First-principles data

LAK gives BaSr2Al2SnO9 (P-3m1) (remark: doubtful: it includes the strain energy of another functional's geometry) an energy of formation of -2.72 eV/atom.
r2SCAN meta-GGA gives the S_Fe defect in FeLa2LiO6 (#148) (1 in 4) (remark: not the ground state) a net spin moment of the cell of 8 μB and a largest spin moment on one atom of 2.211 μB.
MACE-MPA-0 (machine-learned potential) predicts that the Ni_Pt defect (site 3 of 4) in AlPt9Sn2 (#123) (1 in 36) has a substitution energy of 0.27 eV.
rMS-RPBEl gives Mn3Fe2Ge3 (P63/mcm) (remark: doubtful: it includes the strain energy of another functional's geometry) an energy of formation of -0.20 eV/atom.
DFT (PBEsol) predicts that the neutral Pd_Zr defect in MgPdPtZr (#216) (32-atom cell, from the pure elements) has a defect formation energy of 1.26 eV.
r2SCAN meta-GGA gives the (10-10) surface plane of CaSnZn (#186) (4.0 Å film) a mean distance to the nearest neighbour of 2.725 Å, a distance between the film's outermost nuclei of 2.511 Å and a shortest distance between two atoms of 2.531 Å.
PBE0 gives the Au_Pb defect in Cl6CsInPb (#149) (1 in 6) a theoretical gap between filled and empty levels of 2.641 eV, a net spin moment of the cell of 1 μB and a largest spin moment on one atom of 0.475 μB.
r2SCAN meta-GGA predicts that AlNaSe2 (#122) has a bulk modulus of 32 GPa.
DFT (PBEsol) gives the (1 1 0) surface plane of Cu2Sc2Sn (#65) (11.9 Å film) a surface energy of 1.63 J/m2.
HSE06 hybrid DFT gives Ti6NO (P-31c) (remark: doubtful: it includes the strain energy of another functional's geometry) an energy of formation of -1.28 eV/atom.
HSE06+D3(BJ) gives a neutral S vacancy (site 4 of 4) in ZrW2MoS8 (Cm) (24-atom cell) (remark: doubtful: the average over energy may be far from the value at the Fermi level itself, and can even change the other way) a density of states within about 0.4 eV of the Fermi level of 0.160 states/eV per atom.
r²SCAN+D3(BJ) gives the neutral H_i defect in BeCl3Rb (#12) (30-atom cell) a net spin moment of the cell of 1 μB and a largest spin moment on one atom of 0.758 μB.
DFT (PBEsol) gives the (1 1 1) surface plane of L12 Pt3Sn (#221) (11.6 Å film) a surface energy of 1.49 J/m2.
HSE06 hybrid DFT gives the Ge_Pb defect (site 5 of 6) in Pb6S2Se3Te (#6) (1 in 12) (remark: doubtful: it includes the strain energy of another functional's geometry) a substitution energy of 1.01 eV.
DFT (PBEsol) predicts that a (110) film of CaScZnGa (about 7 Å thick, with La for the outermost Ca) has a theoretical band gap of 0.00 eV.
Experimentally, WSSe (P3m1) has an optical gap of 1.84 eV (film, 1 layer, photoluminescence band centre). DD-RSH-CAM predicts that a neutral Se-on-W antisite in WSSe (Pnnm) (24-atom cell) has a theoretical widest gap near the Fermi level of 0.519 eV.
DFT (PBEsol) gives HfIn2Se3 (#11) a theoretical band gap of 0.00 eV.
MACE-MPA-0 (machine-learned potential) gives the neutral V_Zn defect (next to 4 Ga and 8 Pd) in GaMgPd4Zn2 (#123) (32-atom cell, from the pure elements) a defect formation energy of 1.08 eV.
DFT-LDA predicts that the (11-20) surface plane of C3Nb2Zr2 (#166) (4.8 Å film) (remark: doubtful: it includes the strain energy of another functional's geometry) has a surface energy of 3.17 J/m2.
r2SCAN meta-GGA gives HfLaN3Nb (#11) an energy of formation of -1.61 eV/atom.
r²SCAN+D4 predicts that Ag5BaGa2 (#71) has a density of states within about 0.2 eV of the Fermi level of 0.418 states/eV per atom.
Measurements on FeWO4 (P2/c) find a = 4.725, b = 5.696, c = 4.95 Å (neutron powder diffraction, on the paper's own axes) and a density of 7.5 g/cm³ (ferberite, natural mineral). r2SCAN meta-GGA gives ferberite (FeWO4) (P2/c) a lattice constant a of 4.705 Å, a lattice constant b of 5.655 Å, a lattice constant c of 4.973 Å, a density of 7.622 g/cm³, a mean distance to the nearest neighbour of 1.879 Å and a β of the conventional cell of 90.03 °.
optPBE-vdW predicts that Co substituting for Ta in TaTe4 (Cccm) (1 in 8) (remark: doubtful: it includes the strain energy of another functional's geometry) has a substitution energy of 1.74 eV.
PET-OMat-S (machine-learned potential) gives Ni substituting for Al (11-fold site) in Cu2Al3 (P-3m1) (1 in 18) a substitution energy of -0.70 eV.